Computed values

| crystal | symmetry | system | functional | remark | result | lab value |
|---|---|---|---|---|---|---|
| V5Se2S6 | C2/m | - | r2SCAN meta-GGA | - | volume 18.3 Å³ per atom | - |
| trigonal MgP2SrZn | #156 | - | r²SCAN+rVV10 | - | formation energy -0.99 eV per atom | - |
| orthorhombic CuHfS3Tl(010) slab | #63 | - | r2SCAN meta-GGA | - | surface energy 0.18 J/m² | - |
| cubic TiO2 (titania) | #227 | - | HSE06 with spin-orbit coupling where it matters, at 300 K | - | density-of-states mass of the electrons in HSE06 1.62 mₑ | - |
| cubic BeTe (beryllium telluride) | #216 | - | r2SCAN meta-GGA | - | electron mass in the lightest direction 0.38 mₑ; electron mass in the heaviest direction 0.38 mₑ; density-of-states mass of the electrons 1.07 mₑ; electrons' distance to the next band at their edge 0.64 eV; electrons' least distance to the next band, among the states near their edge 0.63 eV; distance from the electrons' edge to the other spin's 0.00 eV | - |
| NaGeN | P63mc | - | r2SCAN meta-GGA | - | formation energy -0.21 eV per atom | - |
| Na3BeF5 | I4/mcm | - | HSE06 hybrid DFT | - | calculated least direct gap 8.57 eV | - |
| monoclinic LaN3SrTi | #15 | - | r2SCAN meta-GGA | - | density 5.27 g/cm³; energy above competing phases -16 meV/atom; cohesive energy 5.73 eV/atom | - |
| monoclinic LaOSb | #11 | - | r2SCAN meta-GGA | - | bulk modulus 66 GPa | - |
| monoclinic ordered TcGa0.5Al0.5Si | #5 | - | HSEsol | without LO-TO splitting | highest zone-center phonon 476 cm⁻¹ | - |
| orthorhombic BCuSe2 | #33 | - | HSE06 hybrid DFT | - | calculated least direct gap 2.97 eV; calculated band gap with spin-orbit coupling 2.62 eV; density 5.66 g/cm³; energy above competing phases -5 meV/atom | - |
| orthorhombic O7Pt3Zn | #31 | - | r²SCAN+U | - | bulk modulus 218 GPa | - |
| orthorhombic Ag2CsMn6Te8Tl | #26 | temperature: 300 | r²SCAN+rVV10 | without scattering by spins | lattice thermal conductivity in its best direction at 300 K by the Boltzmann equation in r2SCAN 0.43 W/(m K); mean lattice thermal conductivity with one isotope of each element at 300 K by the Boltzmann equation in r2SCAN 0.33 W/(m K); lattice thermal conductivity along a at 300 K by the Boltzmann equation in r2SCAN 0.15 W/(m K); lattice thermal conductivity along b at 300 K by the Boltzmann equation in r2SCAN 0.43 W/(m K); lattice thermal conductivity along c at 300 K by the Boltzmann equation in r2SCAN 0.41 W/(m K) | - |
| As2SO8 | Cc | - | r²SCAN+rVV10 | - | volume 10.6 Å³ per atom | - |
| monoclinic Ag2CdSe2SiTe2 | #5 | - | r²SCAN+rVV10 | - | calculated least direct gap 0.83 eV | - |
| hexagonal AgLiPb | #194 | - | r2SCAN meta-GGA | - | volume 21.3 Å³ per atom | - |
| monoclinic BiGeC2NH8S4 | #4 | - | HSE06 hybrid DFT | - | density-of-states mass of the holes in HSE06 4.83 mₑ; complexity factor of the holes in HSE06 3.2; hole mass in HSE06, in the lightest direction 1.31 mₑ; least vertical distance from the holes' band to the next, near its edge, in HSE06 0.08 eV; assured complexity factor of the holes in HSE06 3.2; assured density-of-states mass of the holes in HSE06 4.83 mₑ | - |
| hexagonal Al3Hf2Ir(11-20) slab | #194 | - | r2SCAN meta-GGA | - | surface energy 2.03 J/m² | - |
| PbY4Ni3O14 | R-3m | - | r²SCAN+U | - | shear modulus 103 GPa; Young's modulus 262 GPa | - |
| monoclinic MgO32Si16 | #10 | - | r2SCAN meta-GGA | - | density 1.98 g/cm³; energy above competing phases 87 meV/atom; cohesive energy 6.32 eV/atom | - |
| monoclinic Cl2N3Ru | #12 | - | r²SCAN+rVV10 | - | calculated least direct gap 2.27 eV | - |
| trigonal Ni4O9V2(10-14) slab | #165 | - | r²SCAN+U | - | ionization energy 6.29 eV | - |
| tetragonal CsCuO | #139 | - | r²SCAN+U | - | shear modulus 10 GPa; Young's modulus 26 GPa | - |
| orthorhombic Co6Mn2Si3Ti | #71 | - | r2SCAN meta-GGA | - | formation energy -0.56 eV per atom | - |
| CeSn7O16 | Fmmm | temperature: 300 | Boltzmann equation in r²SCAN | - | mean lattice thermal conductivity at 300 K by the Boltzmann equation in r2SCAN 16.01 W/(m K); lattice thermal conductivity in r2SCAN at 300 K in the worst direction 12.2 W/(m K); ratio of the best direction's lattice thermal conductivity to the worst's at 300 K by the Boltzmann equation in r2SCAN 1.86; mean width of the phonons, as a share of their frequency, at 300 K by the Boltzmann equation in r2SCAN 1.16 % | - |
| trigonal La8Nb2O51Ti2W12 | #147 | wavelength: 633, thickness: 10 | r²SCAN, for the best-conducting or the mean polarisation | - | energy of the lowest plasmon for the best-conducting or the mean polarisation 1.96 eV | - |
| CaSiTeO6 | P-6c2 | - | r2SCAN meta-GGA | - | volume 11.9 Å³ per atom | - |
| monoclinic BaLa2O8Si2 | #15 | - | HSE06 hybrid DFT | - | calculated least direct gap 5.34 eV; calculated band gap with spin-orbit coupling 5.33 eV | - |
| cubic DyHg4Lu3 | #229 | - | r2SCAN meta-GGA | 4f moments left out | magnetic moment 0.00 μB per atom | - |
| luzonite-type In0.25Ga0.75N | - | temperature: 300 | Boltzmann equation in the hybrid HSE06 | - | mean lattice thermal conductivity at 300 K by the Boltzmann equation in HSE06 96.05 W/(m K); lattice thermal conductivity in its worst direction at 300 K by the Boltzmann equation in HSE06 96.05 W/(m K); ratio of the best direction's lattice thermal conductivity to the worst's at 300 K by the Boltzmann equation in HSE06 1.00; mean width of the phonons, as a share of their frequency, at 300 K by the Boltzmann equation in HSE06 0.20 %; share of the lattice thermal conductivity that is tunnelling between modes at 300 K by the Boltzmann equation in HSE06 1.00 % | In0.25Ga0.75N (alloy, P63mc): thermal conductivity = 2.8 W/(m K) (film, 608 nm, 295 K, time-domain thermoreflectance) |
| orthorhombic B4LaW(100) slab | #55 | - | r2SCAN meta-GGA | - | surface energy 2.18 J/m² | - |
| tetragonal HfNb3Zn | #107 | - | r2SCAN meta-GGA | - | volume 18.0 Å³ per atom | - |